{"compound": "Tl2S", "space_group": "R3", "method": "r2SCAN-L", "theoretical energy band gap [eV]": 1.03, "expt.": "band gap = 1.12 eV (anti-CdI2-type superstructure, optical absorption)"}
{"compound": "manganese tetraboride", "space_group": "P21/c, monoclinic", "method": "SCAN", "local spin moment on Mn [μB]": 0.31}